Calculated properties

Measurements on W0.5Mo0.5SSe (alloy, P63/mmc) find an optical gap of 1.74 eV (nanostructure, UV-Vis absorbance). At the HSE06@PBE level, trigonal ordered W0.5Mo0.5SSe [P3m1] (biaxial ε∥ = +1%, (0001) plane) shows a theoretical minimum direct band gap of 1.549 eV. According to MACE-MPA-0 (machine-learned potential), orthorhombic Sn2CuIn2Pd3 [Pmm2] (remark: doubtful: it relaxed to a cell whose proportions differ from the given one's by over 8%) has a cell volume per atom of 19.9 Å³/atom.